formula	space group	system	theory	remark	E_form [eV/atom]	observed
L10 VIr	P4/mmm, no. 123	-	HSE06	doubtful: it includes the strain energy of another functional's geometry	-0.60	-
IrGe	P6_3/mmc, no. 194	-	revTPSS	-	-0.27	IrGe (Pnma): formation enthalpy = -66.21 kJ/mol, or -0.3431 eV/atom (direct synthesis calorimetry)
Lu2NbVCo8	P-4m2, no. 115	superlattice with 1/1 periodicity	PBEsol	-	-0.14	-
Cr2Ru5Rh5	Pmma, no. 51	superlattice with 2/2 periodicity	r2SCAN	-	0.09	-
MoWBC2	Imm2, no. 44	superlattice with 3/3 periodicity	PET-MAD-S 1.6 (machine-learned potential)	-	0.27	-
TiAu2	I4/mmm, no. 139	-	r2SCAN	-	-0.49	-
ordered Hf1.5Ti1.5Au	Pmmm, no. 47	superlattice with 1/1 periodicity	SCAN	doubtful: it includes the strain energy of another functional's geometry	-0.35	-
NbGeO4	Cmmm, no. 65	superlattice with 1/1 periodicity	HSE06	doubtful: it includes the strain energy of another functional's geometry	-2.20	-